orthorhombic Al4P3Sb in Amm2, -1.2% axial strain in the [100] direction by HSE06 hybrid DFT -> calculated band gap 0.8 eV
hexagonal Mg3ZnO4 in P-6m2, +0.75% biaxial strain parallel to (0001) by DFT (PBEsol) -> calculated band gap 2.3 eV
Rb2BiOF5 in I4mm by TASK -> calculated band gap 3.1 eV
W2AlGaS8 in Cm, +6.75% shear strain between [010] and [100] by HSE06 hybrid DFT -> calculated band gap 0.5 eV
TaFeAuAl in F-43m by HSE06 hybrid DFT (remark: not the ground state) -> calculated band gap 0.0 eV
In3GaP2Sb2 in C2/m, on the lattice of In3GaAs2Sb2 by HSE06 hybrid DFT -> calculated band gap 0.0 eV
cubic CuGa7 in Fm-3m, same cell size and shape as AgGa7 by HSE06 hybrid DFT -> calculated band gap 0.0 eV
hexagonal ThTl2F6 in P-62m by HSE06 hybrid DFT -> calculated band gap 4.8 eV
trigonal MgZn5Te6 in P-31m by LDA (VWN) -> calculated band gap 0.0 eV
tetragonal RbCd4P2As in P4/mmm by r2SCAN meta-GGA -> calculated band gap 0.7 eV
trigonal Ba2YS3 in P-3m1 by DFT (PBEsol) -> calculated band gap 0.0 eV
InGa2 in I41/amd by HISS -> calculated band gap 0.0 eV
trigonal CuRhS2 in P-3m1 by PBEsol0 -> calculated band gap 1.6 eV
oxide argyrodite Li6PO5Br by HSE06 hybrid DFT -> calculated band gap 7.1 eV
orthorhombic Cd2Mg2S3Se in Pmm2, at p = 3 GPa by r2SCAN+D4 -> calculated band gap 2.5 eV
monoclinic SiO2 in Cc, (010) plane strained biaxially by +1.6%, remaining dimensions unchanged by HSE06 hybrid DFT -> calculated band gap 7.4 eV; vs experimental value: unstrained SiO2 (amorphous, fused silica): band gap 8.9 eV
InGa2B2Bi5 in R3m, on the lattice of InGa2B2Sb5 by HSE12s -> calculated band gap 0.0 eV
orthorhombic WRuCoNi in Pmmm, (001) plane strained biaxially by +3%, remaining dimensions unchanged by HSE06 hybrid DFT -> calculated band gap 0.0 eV
cubic Sr2ScNbO6 in Fm-3m, same cell size and shape as Ba2ScNbO6 by N12 -> calculated band gap 2.7 eV
orthorhombic V5Mo3 in Cmmm by MS0 -> calculated band gap 0.0 eV
4H-SnS2 in P63mc, +1.5% biaxial strain parallel to (0001) by r2SCAN+D3(BJ) -> calculated band gap 1.4 eV; vs experimental value: unstrained SnS2 (4-layer polytype, P63mc): band gap 2.22 eV (optical absorption)
monoclinic MgV2S4O2 in Cm by r2SCAN0 -> calculated band gap 1.5 eV
orthorhombic Cs2CdS2 in Ibam, -1.6% biaxial strain parallel to (010) by r2SCAN50 -> calculated band gap 5.8 eV
orthorhombic BaSi2 in Pnma by HSE06 hybrid DFT -> calculated band gap 1.3 eV; vs experimental value: band gap 1.3 eV (orthorhombic, BaSi2 type, 300 K, indirect; one of two listed values)
Y3As2Se in C2/m by HSE12s -> calculated band gap 0.0 eV
rhombohedral Ga2Al2As3Sb in R3m by SCAN -> calculated band gap 0.2 eV
tetragonal CaNiPdSi2 in I-4m2 by DFT (PBEsol) -> calculated band gap 0.0 eV
monoclinic Cs2TlInTe2 in Pm by DFT (PBEsol) -> calculated band gap 1.2 eV
monoclinic BaSr5SSe3Te2 in Cm by HSE06 hybrid DFT -> calculated band gap 2.6 eV
Ta2CrIr in P4/mmm, -1.2% biaxial strain in the (001) plane by AM05 -> calculated band gap 0.0 eV
trigonal ZnHfN2 in P3m1 by evGW0@r2SCAN -> calculated band gap 3.3 eV
trigonal Zn2SSe in P3m1, at p = 1 GPa by HSE06 hybrid DFT -> calculated band gap 2.7 eV